DFT results

| Compound | Space group | System | Functional | Volume [Å³/atom] | experimental value |
|---|---|---|---|---|---|
| GeIBr2 | C2/m | at 2 GPa | PET-OMAD-S+D3(BJ) (machine-learned potential) | 29.9 | - |
| PdCu<sub>4</sub> | P4<sub>2</sub>/m, no. 84 | - | GGA-PBEsol | 12.1 | volume = 12.44 Å³/atom (diffraction) |
| SrZrSe<sub>3</sub> | Pnma, no. 62 | uniaxial strain ε = -1% along [001] | MACE-MPA-0 (machine-learned potential) | 26.5 | - |
| Cr<sub>2</sub>Co<sub>3</sub>Ir<sub>3</sub> | Fmmm, no. 69 | - | SevenNet-l3i5 (machine-learned potential) | 12.4 | - |
| Mn<sub>2</sub>Fe<sub>5</sub>Pd<sub>3</sub> | P2/m, no. 10 | - | MACE-MPA-0 (machine-learned potential) | 13.1 | - |
| HgCd<sub>2</sub>S<sub>2</sub>Se | P3m1, no. 156 | - | MACE-MPA-0 (machine-learned potential) | 27.9 | - |
| WO3 | P-421m | +0.5% biaxial strain in the (110) plane | HSE06 | 14.0 | unstrained WO3 (P21/c): volume = 13.24 Å³/atom (diffraction) |
| LaCdIn<sub>2</sub>Al<sub>4</sub> | P4/mmm, no. 123 | uniaxial strain ε = +1.5% along [110] | mBEEF | 23.1 | - |
| La<sub>6</sub>In<sub>3</sub>PSe<sub>2</sub> | C2/m, no. 12 | - | GGA-PBEsol | 30.2 | - |
| K<sub>3</sub>Tl<sub>3</sub>H<sub>4</sub>F<sub>2</sub> | C2, no. 5 | - | GGA-PBEsol | 20.8 | - |
| permingeatite (Cu<sub>3</sub>SbSe<sub>4</sub>) | - | uniaxial strain ε = -1% along [001] | GGA-PBEsol | 22.0 | unstrained Cu3SbSe4 (I-42m): volume = 22.59 Å³/atom (diffraction) |
| CoNi<sub>5</sub> | P4/mmm, no. 123 | +1% equibiaxial strain in (001) | GGA-PBEsol | 10.5 | - |
| Ba<sub>2</sub>PtNiO<sub>6</sub> | Fm-3m, no. 225 | - | r²SCAN | 13.0 | - |
| VSn2S4Se2 | Cm | spins alternating (001) planes | r2SCAN+D3(BJ) | 22.9 | - |
| NiAs-type AlAs | P6<sub>3</sub>/mmc, no. 194 | uniaxial strain ε = -2% along [0001] | HSEsol+SOC | 17.5 | unstrained AlAs (F-43m): volume = 22.67 Å³/atom (diffraction) |
| Y<sub>7</sub>Ni<sub>2</sub>TeSe | Imm2, no. 44 | uniaxial strain ε = -0.5% along [001] | r²SCAN | 25.6 | - |